Simulation summary

formula & symmetry & case & expt. & functional & result \\
\hline
orthorhombic ordered PbZr0.5Ti0.5O3 & Pmm2 & - & - & DFT (PBE) & unit-cell edge length a 4.024 Å; b-axis lattice constant 7.968 Å; lattice constant c 4.490 Å; theoretical density 7.492 g/cc; average nearest-neighbor distance ⟨dNN⟩ 2.039 Å \\
Zr2TaNbSi4 & P2/m & - & - & DFT (r2SCAN) & unit-cell edge length a 6.443 Å; b-axis lattice constant 3.710 Å; lattice constant c 6.459 Å; theoretical density 6.481 g/cc; average nearest-neighbor distance ⟨dNN⟩ 2.606 Å; β angle of the conventional unit cell 109.3 degrees \\
hexagonal GdFe4B & P6/mmm & - & - & PBE+U & unit-cell edge length a 5.091 Å; lattice constant c 7.040 Å \\
tetragonal W2TiGeSi5 & I4mm & +3% biaxial strain in the (001) plane & - & DFT (PBEsol) & unit-cell edge length a 3.302 Å; lattice constant c 23.82 Å; theoretical density 8.037 g/cc; average nearest-neighbor distance ⟨dNN⟩ 2.613 Å; d_min(Si–first shell) 2.584 Å; largest Si–ligand distance in the first coordination shell 2.756 Å \\
MoSeTe & P21/m & - & - & PBE+D3(BJ) & unit-cell edge length a 6.290 Å; b-axis lattice constant 3.284 Å; lattice constant c 13.15 Å; theoretical density 7.497 g/cc; average nearest-neighbor distance ⟨dNN⟩ 2.603 Å; β angle of the conventional unit cell 99.32 degrees \\
SnSTe & P3m1 & - & - & r²SCAN+D3(BJ) & unit-cell edge length a 3.885 Å; lattice constant c 25.07 Å; theoretical density 5.643 g/cc; average nearest-neighbor distance ⟨dNN⟩ 2.748 Å; d_min(S–first shell) 2.631 Å; largest S–ligand distance in the first coordination shell 2.651 Å \\
TiMn2 Laves phase & - & -1% biaxial strain in the (0001) plane & unstrained TiMn2 (MgZn2 type, P63/mmc): a = 4.831, c = 7.939 Å (X-ray diffraction) & DFT (PBEsol) & unit-cell edge length a 4.626 Å; lattice constant c 7.796 Å; theoretical density 7.253 g/cc; average nearest-neighbor distance ⟨dNN⟩ 2.423 Å; d_min(Ti–first shell) 2.716 Å; largest Ti–ligand distance in the first coordination shell 2.911 Å \\
CaCu5-type YCu5 & - & -0.5% biaxial strain in the (0001) plane & unstrained YCu5 (P6/mmm): a = 5.005, c = 4.097 Å (diffraction) & DFT (r2SCAN) & unit-cell edge length a 4.983 Å; lattice constant c 4.046 Å; theoretical density 7.760 g/cc; average nearest-neighbor distance ⟨dNN⟩ 2.548 Å; d_min(Y–first shell) 2.877 Å; largest Y–ligand distance in the first coordination shell 3.209 Å \\
rhombohedral ordered Ga0.8Al0.2N & R3m & - & - & DFT (PBEsol) & unit-cell edge length a 3.163 Å; lattice constant c 38.73 Å; theoretical density 5.580 g/cc; average nearest-neighbor distance ⟨dNN⟩ 1.928 Å; d_min(Al–first shell) 1.889 Å; largest Al–ligand distance in the first coordination shell 1.919 Å \\
VMoCl4 & P2/m & - & - & rev-vdW-DF2 & unit-cell edge length a 5.551 Å; b-axis lattice constant 3.290 Å; lattice constant c 6.267 Å; theoretical density 4.189 g/cc; average nearest-neighbor distance ⟨dNN⟩ 2.447 Å; β angle of the conventional unit cell 91.24 degrees \\
rhombohedral SnPbSe2 & R-3m & -1.2% biaxial strain in the (10-10) plane & - & DFT (PBEsol) & unit-cell edge length a 4.283 Å; lattice constant c 20.64 Å; theoretical density 7.438 g/cc; average nearest-neighbor distance ⟨dNN⟩ 2.980 Å; d_min(Sn–first shell) 2.963 Å; largest Sn–ligand distance in the first coordination shell 2.978 Å \\
orthorhombic ordered Ta0.5Nb0.5N & Pmm2 & +2% biaxial strain in the (010) plane & - & DFT (PBE) & unit-cell edge length a 2.949 Å; b-axis lattice constant 2.927 Å; lattice constant c 5.222 Å; theoretical density 11.12 g/cc; average nearest-neighbor distance ⟨dNN⟩ 2.253 Å; d_min(Nb–first shell) 2.258 Å \\